Simulation summary

Compound; Symmetry; Case; Theory; Remark; Result; experiment
α-PbO2-type TiO2; -; -1% uniaxial strain along [010]; PBEsol; -; mean atomic volume 10.1 Å³/atom; unstrained TiO2 (P42/mnm): volume = 10.39 Å³/atom (300 K, diffraction)
MnZnSb2O7; C2, No. 5; -; SevenNet-0 (machine-learned potential); -; mean atomic volume 15.0 Å³/atom; -
TiS; P-6m2, No. 187; +1% uniaxial strain along [0001]; PBEsol; -; mean transverse strain ε_trans -0.295 %; -
ordered Ba0.5Ca0.5TiO3; P4/mmm, No. 123; -; r²SCAN; -; enthalpy of formation -3.44 eV atom⁻¹; -
2H-SiC; P63mc; -1.5% uniaxial strain along [11-20]; LDA; without LO-TO splitting; highest optical phonon frequency at Γ 853 cm-1; unstrained SiC (3C (zinc blende), F-43m): highest zone-centre phonon = 797.5 cm⁻¹ (292 K, FTIR reflectance)
MgSnO2; P4/nmm, No. 129; -; LDA; -; mean atomic volume 14.0 Å³/atom; -
In8SeSTe6; Cmm2; +1% uniaxial strain along [001]; PBE0; -; computed band gap Eg 1.15 eV; -
IrCoGeSi; P21, No. 4; +1.5% uniaxial strain along [100]; PBE; -; "unit-cell edge length a 4.708 Å; lattice constant b 4.760 Å; lattice parameter c 4.769 Å; ρ 10.94 g/cm3; nearest-neighbor distance averaged over all atoms 2.339 Å; shortest Ge–neighbor distance in the first coordination shell 2.362 Å"; -
In2HfZrSi2; P-3m1; at 8 GPa; PET-OMAD-S (machine-learned potential); -; mean atomic volume 17.6 Å³/atom; -
CuScF2Cl2; P4mm, No. 99; -; PBE+D3(BJ); -; mean atomic volume 16.6 Å³/atom; -
Fe2CoNi; P2/m; -2.4% biaxial strain in the (100) plane; LDA; -; magnetization M 1.84 μ_B/atom; -
Mn2FePt; P4/mmm, No. 123; -; PBE; -; computed band gap Eg 0.00 eV; -